Calculated properties

* Na3NiF6 [C2/m]: r2SCAN+U mass per unit volume 3.27 g cm⁻³, decomposition energy (negative if stable) 48 meV per atom
* Sr2CaF6 (strontium calcium fluoride) [P-3m1]: r²SCAN electronic dielectric permittivity εel (r2SCAN meta-GGA) 2.17
* Ag2CdFe2S5 [Cmc21]: r²SCAN ΔEf -0.48 eV/atom
* RuI2F2 [Cmmm]: r²SCAN calculated minimum vertical gap between the valence and conduction bands 0.85 eV
* ErPdZn intermetallic [P-62m]: GGA-PBE mass per unit volume 9.65 g cm⁻³, decomposition energy (negative if stable) 6 meV per atom, Fermi-level density of states 0.72 per eV per atom
* O3N2H6S4 [P1]: r2SCAN+D4 magnetic moment 0.00 μ_B/atom
* RbScF4 [Cmcm]: r2SCAN+rVV10 G-modulus 21.1 GPa, tensile modulus 50.7 GPa
* ThRh2Ge2 (thorium rhodium germanide) [I4/mmm]: r²SCAN average volume per atom 18.1 Å^3/atom
* NaLiMg2H6 [Pmc21]: HSE calculated band-gap energy 5.00 eV
* Be3Al2Si6O18 (beryllium aluminum silicate) [P6/mcc]: an optimally tuned hybrid calculated band-gap energy 9.42 eV; vs lab value: band gap 8.9 eV (single crystal, 300 K, estimate from VUV reflection and luminescence excitation spectra)
* Fe3Co4Ge (iron cobalt germanide) [Im-3m], transition: Curie: PBE force theorem, Monte Carlo Curie temperature TC from force-theorem exchange parameters 1304 K
* BaFe2O4·H2O [P1]: GGA-PBE average volume per atom 12.5 Å^3/atom